[GGA-PBE] Sn4GeSi3 (space group R3m): calculated band gap = 0.00 eV
[WC] TaTe4 (space group P4/mcc, #124): calculated band gap = 0.00 eV [observed: band gap 0 eV (metallic, no gap)]
[GGA-PBE] epsilon-VPO5 (space group Cc, #9): calculated band gap = 1.68 eV
[GW (G0W0 from PBE)] alpha-BiB3O6 (space group C2, #5): calculated band gap = 5.79 eV [observed: band gap 4.55 eV (single crystal)]
[PBE0@PBE] Ta2O5 (space group Pmm2): calculated band gap = 4.47 eV [observed: Ta2O5 (phase not stated): band gap 4.0 eV]
[GGA-PBE] PtGe (space group R-3m), on the lattice of SnGe: calculated band gap = 0.00 eV [observed: unstrained PtGe (B31, Pnma): band gap 0 eV (a metal, no gap)]
[HSE06] tetragonal perovskite TiBaO3, at p = 4 GPa: calculated band gap = 3.24 eV [observed: TiBaO3 (P4mm): band gap 3.3 eV (n-type)]
[HSE06@PBE] ordered Sn0.5Si0.5O2 (space group Pmn2_1, #31): calculated band gap = 3.54 eV
[r2SCAN+rVV10] BiSbSeTe2 (space group C2/m, #12), C2/m-type order, 56% pairs of dissimilar atoms (remark: doubtful: the gap is so narrow that the bands may be crossed or inverted): calculated band gap = 0.08 eV
[GGA-PBEsol] ordered In0.75Ga0.25Te (space group I422, #97), +1.5% equibiaxial strain in (110): calculated band gap = 0.00 eV
[HSE06@PBE] ordered LiTa0.5Nb0.5O3 (space group R3, #146), uniaxial [0001] strain of -2.25%: calculated band gap = 5.51 eV
[PBE0@PBE] ordered SnS0.5Se0.5 (space group Amm2, #38), -1% equibiaxial strain in (001) (remark: doubtful): calculated band gap = 0.99 eV
[SCAN] Sn2NiCu5 (space group Amm2, #38): calculated band gap = 0.00 eV
[LDA] Ag7InSe4 (space group C2/m, #12): calculated band gap = 0.00 eV
[RPBE] Ge5Sn7 (space group Cm, #8): calculated band gap = 0.00 eV
[MS2] sulvanite NbCu3S4 (space group P-43m, #215): calculated band gap = 1.86 eV